Crystal & Symmetry & System & Method & Remark & Highest phonon wavenumber at q = 0 (without LO–TO splitting) [cm⁻¹] & experiment \\
\hline
ZrTe & P-6m2 & - & LDA & without LO-TO splitting & 217 & - \\
Pd7Fe & Fm-3m & - & HSE06 & without LO-TO splitting & 239 & - \\
AuGeAs & P3m1 & - & PET-OMat-S (machine-learned potential) & doubtful: it relaxed to a cell whose proportions differ from the given one's by over 8%; without LO-TO splitting & 146 & - \\
ordered Rb0.5K0.5O & C2/c & +2.25% [001] uniaxial strain, lateral dimensions fixed & HSE06 & without LO-TO splitting & 883 & - \\
YAu5 & F-43m & - & SevenNet-0 (machine-learned potential) & without LO-TO splitting & 209 & - \\
CaMg5Se6 & C2/m & at p = 2 GPa & PBEsol & without LO-TO splitting & 324 & - \\
TiNbAu & P-3m1 & - & PET-OMAD-S (machine-learned potential) & without LO-TO splitting & 246 & - \\
InTiGa2 & P4/mmm & - & r²SCAN & without LO-TO splitting & 221 & - \\
WRu2Cu & Fm-3m & - & PET-OMAD-S (machine-learned potential) & without LO-TO splitting & 214 & - \\
Sc2TiAuC & P4/mmm & at p = 4 GPa & r²SCAN & without LO-TO splitting & 543 & - \\
ZnZrTa & Cmme & - & r²SCAN & doubtful; without LO-TO splitting & 198 & - \\
H4GeNCl3 & R3 & at p = 1 GPa & HSE06+D3 & without LO-TO splitting & 3450 & - \\
Ga3AlAs2P2 & Pmm2 & - & PBEsol & without LO-TO splitting & 419 & - \\
BaLa2HfO6 & R3 & - & PBEsol & without LO-TO splitting & 603 & - \\
VPt3 & Pm-3m & uniaxial strain ε = +1.5% along [001] & CHGNet 0.3.0 (machine-learned potential) & without LO-TO splitting & 140 & - \\
MgY2O4 & Cmce & - & PBEsol & without LO-TO splitting & 713 & - \\
Sc6TeSe12 & R-3 & - & SevenNet-0 (machine-learned potential) & without LO-TO splitting & 199 & - \\
Pb4CdTe5 & R-3m & - & GFN1-xTB (tight binding) & without LO-TO splitting & 164 & - \\
K2SiH6 & Fm-3m & - & MACE-MPA-0 (machine-learned potential) & without LO-TO splitting & 1723 & highest zone-centre phonon 1739 cm⁻¹ (powder, Raman) \\
HfCo2B2 & I4/mmm & - & PBEsol & without LO-TO splitting & 587 & - \\
NaTlS & P4/nmm & - & rev-vdW-DF2 & without LO-TO splitting & 214 & - \\
Cs2KCuF6 double perovskite & - & under biaxial strain of -2.4% in the (111) plane & MACE-MPA-0 (machine-learned potential) & without LO-TO splitting & 457 & - \\
ZrV2C2 & R-3m & - & MACE-MPA-0 (machine-learned potential) & without LO-TO splitting & 502 & - \\
bismuthinite (Bi2S3) & Pnma & -0.75% biaxial strain in the (100) plane & rVV10 & without LO-TO splitting & 280 & - \\
WPt2In & P4/mmm & - & HSE12s+SOC & without LO-TO splitting & 158 & - \\
GaBr2I & C2/m & - & rVV10 & without LO-TO splitting & 156 & - \\
NbS2 & R-3m & - & BEEF-vdW & without LO-TO splitting & 387 & NbS2 (3-layer polytype, R3m): highest zone-centre phonon 450 cm⁻¹ (Raman spectroscopy) \\
YSc5WO12 & P1 & +1% biaxial strain in the (001) plane & r²SCAN & without LO-TO splitting & 826 & - \\
MoRu2Al & P4/mmm & - & PBEsol & without LO-TO splitting & 352 & - \\
MgZn2Al3 & Cmmm & lattice parameters set to MgZn2Ga3 values & PBEsol & without LO-TO splitting & 308 & - \\
Mg2YSi2 & P4/mmm & +1.6% biaxial strain in the (001) plane, other dimensions held & PBEsol & without LO-TO splitting & 473 & - \\
LiCdPTe4 & I-4 & uniaxial strain ε = -0.8% along [110] & PBEsol & without LO-TO splitting & 353 & - \\